Simulation summary

Within PET-OMAD-S (machine-learned potential), tetragonal YCo$_2$Si$_2$ (space group I4/mmm, No. 139) is found to have an average volume per atom of 14.2 Å^3/atom. B2AlP2Sb (space group P3m1) was studied in DFT (PBEsol), where its elastic Debye temperature θ$_D$ equals 560.0 K. RuGa (space group Pm-3m) (on the lattice of RuSi) was studied in DFT (LDA), where its density of states N(E) averaged over approximately E$_F$ ± 0.2 eV equals 0.793 states/eV per atom and its mean magnitude of the group velocity on the Fermi surface equals 5.242 10⁵ m/s. Within PET-OMAD-S (machine-learned potential), cubic Sc$_6$InSnC$_2$ (space group Fm$\bar{3}$m, No. 225) is found to have an average volume per atom of 18.1 Å^3/atom. Within DFT (LDA), trigonal Nb$_2$C (space group P$\bar{3}$m1, No. 164) (P = 3 GPa) is found to have a density of states N(E) averaged over approximately E$_F$ ± 0.2 eV of 0.512 states/eV per atom and a mean magnitude of the group velocity on the Fermi surface of 3.131 10⁵ m/s. Within DFT (PBEsol), cubic TiNiGe (space group F$\bar{4}$3m, No. 216) (fixed TiNiSb cell) is found to have a maximum site-projected spin moment of 0.000 Bohr magnetons. M'-YTaO$_4$ was studied in DFT (PBEsol), where its average volume per atom equals 12.1 Å^3/atom. In experiments on YTaO4 (P2/c), the volume is 12.21 Å³/atom (diffraction). zinc-blende GaSb (space group F-43m) (+1% uniaxial strain along [001]) was studied in SevenNet-l3i5+D3(BJ) (machine-learned potential), where its average volume per atom equals 27.6 Å^3/atom. CaCN2 (space group R-3m) (-0.8% biaxial strain in the (0001) plane) was studied in PET-OMAD-S (machine-learned potential), where its strain energy equals 0.610 meV atom⁻¹ and its direction-averaged in-plane stress σ$_{ip}$ (positive for tension) equals -0.873 GPa. Within DFT (PBEsol), B1 KI (P = 4 GPa) is found to have an arithmetic mean of the Voigt and Reuss shear moduli of 8.65 GPa, an isotropic Young's modulus in the Voigt–Reuss–Hill (VRH) scheme of 23.67 GPa, a stiffness matrix element C11 of 75.55 GPa, a stiffness matrix element C12 of 7.24 GPa and a stiffness matrix element C44 of 1.64 GPa. Experimentally, KI (Fm-3m) at ambient pressure has a shear modulus of 5.8 GPa (polycrystal, 298 K), a Young's modulus of 14 GPa and a C44 of 3.7 GPa (295 K). Experimentally, KI (NaCl structure, Fm-3m) at ambient pressure has a C11 of 26.8 GPa (298 K, adiabatic). Experimentally, KI (rocksalt, Fm-3m) at ambient pressure has a C12 of 4.3 GPa. tetragonal TiMoC (space group I4$_1$md, No. 109) was studied in DFT (PBEsol), where its calculated band gap equals 0.00 eV. rock-salt NbC (space group Fm-3m) (-0.8% biaxial strain in the (111) plane) was studied in DFT (PBEsol), where its density of states N(E) averaged over approximately E$_F$ ± 0.2 eV equals 0.356 states/eV per atom, its mean magnitude of the group velocity on the Fermi surface equals 8.258 10⁵ m/s, its direction-averaged Drude plasma frequency equals 7.653 eV, its ħω_p,ab equals 7.688 eV, its ω$_p$ ∥ c equals 7.582 eV and its ρ$_{0λ}$ averaged over transport directions equals 6.995 10⁻¹⁶ Ω m².